r²SCANh gives InGaS2 in P21/m a computed direct gap E_g,dir of 2.062 eV. hybrid DFT (HSE06) predicts that ZnCdMgO3 in No. 164 has a computed direct gap E_g,dir of 2.725 eV. BEEF-vdW predicts that Li2AgCl3 in Immm has a computed direct gap E_g,dir of 3.204 eV. r²SCAN+rVV10 gives SnPb3S4 in No. 38 (+0.8% isotropic strain within the (001) plane) a computed direct gap E_g,dir of 1.270 eV. QSGW predicts that SnSrN2O8 in No. 12 has a computed direct gap E_g,dir of 6.587 eV. TM predicts that TaLaMg2O6 in No. 12 has a computed direct gap E_g,dir of 3.145 eV. r²SCANh predicts that GaIn2Y2N5 in No. 166 has a computed direct gap E_g,dir of 2.475 eV. HSE06+D3 gives Bi4P2Se3 in No. 164 a computed direct gap E_g,dir of 0.722 eV. DD-r²SCANH predicts that SnMgN2 in No. 141 has a computed direct gap E_g,dir of 3.397 eV. When SnMgN2 (alloy, Fm-3m) is measured, the band gap is 2.3 eV. DFT (r2SCAN) predicts that MgZnO2 in P4/mmm (-1.5% uniaxial strain along [110]) has a computed direct gap E_g,dir of 3.698 eV. As measured, MgZnO2 (alloy, P63mc) has a band gap of 4.5 eV (film). DFT-PBEsol gives RbAg3Se2 in P-3m1 (on the lattice of CsAg3Se2) a computed direct gap E_g,dir of 1.974 eV. HSE12s predicts that Li2O in P42/mnm (+1.5% uniaxial strain along [100], other dimensions held) has a computed direct gap E_g,dir of 5.388 eV. HSE06+D3(BJ) gives HfSnS4 in P-3m1 (+1.5% biaxial strain in the (0001) plane, other dimensions held) a computed direct gap E_g,dir of 2.632 eV. hybrid DFT (HSE06) predicts that Zn2GeTe4 in No. 121 (under uniaxial strain of +1.5% in the [100] direction, other dimensions fixed) has a computed direct gap E_g,dir of 1.832 eV, a strain energy per atom of 0.978 meV/atom and a uniaxial stress (tension positive) of 0.660 GPa. hybrid DFT (HSE06) predicts that CaH4Se2Br2 in No. 12 has a computed direct gap E_g,dir of 4.367 eV. r²SCAN+D3(BJ) gives PtS2 in No. 186 (-0.8% isotropic strain within the (0001) plane) a computed direct gap E_g,dir of 1.286 eV.